First-principles data

[HSE] triclinic WO₃ in #2: computed direct band gap = 2.99 eV [measured: band gap 2.6 eV (δ (triclinic), before transition to ε phase near -40 C)]
[r²SCAN+rVV10] orthorhombic GaKSb₄ in #62: computed direct band gap = 0.56 eV
[r²SCAN+rVV10] AgCuHgSiTe4 in I-4: computed direct band gap = 0.62 eV
[r²SCANh] cubic SrTiO3 in Pm-3m: computed direct band gap = 3.47 eV, computed SOC-corrected band gap = 3.09 eV, D_calc = 5.15 g/cc, E_hull (compound itself excluded from the hull) = -48 meV/atom [measured: smallest direct gap 3.75 eV (cubic perovskite, Γ-Γ), band gap 3.3 eV (cubic perovskite, indirect, approximate), density 5.123 g/cm³ (298 K)]
[HSE] monoclinic Mo₂WGaLiO₈ in #8: computed direct band gap = 2.90 eV, computed SOC-corrected band gap = 2.79 eV, D_calc = 6.80 g/cc, E_hull (compound itself excluded from the hull) = 57 meV/atom
[r²SCANh] hexagonal YHS in #194: computed direct band gap = 3.06 eV, D_calc = 4.46 g/cc, E_hull (compound itself excluded from the hull) = 10 meV/atom
[HSE] rhombohedral RhCsTe₂ in #166: computed direct band gap = 1.21 eV, computed SOC-corrected band gap = 0.84 eV
[HSE] chalcopyrite ZnGeN₂: computed direct band gap = 3.00 eV [measured: ZnGeN2 (Pna21): band gap 3.3 eV (approximate value)]
[r²SCAN+U] LiCuO2 in P21/c: computed direct band gap = 1.35 eV
[HSE] tetragonal GaCuGe₂N₄ in #82: computed direct band gap = 1.96 eV
[HSE] tetragonal AlZnHgCuS₄ in #82: computed direct band gap = 2.15 eV, computed SOC-corrected band gap = 2.15 eV
[HSE] cubic CaTe₂ in #205: computed direct band gap = 2.67 eV, D_calc = 4.51 g/cc, E_hull (compound itself excluded from the hull) = 56 meV/atom
[HSE] spinel MgGa2O4 in Fd-3m: computed direct band gap = 5.14 eV
[r²SCAN] hexagonal GaO in #194: computed direct band gap = 1.58 eV
[HSE] HgSO4 in Pmn21: computed direct band gap = 3.81 eV, computed SOC-corrected band gap = 3.18 eV [measured: band gap 4.13 eV (298 K, UV-Vis-NIR transmittance)]
[HSE] AlSi3O2N4H in Amm2: computed direct band gap = 5.94 eV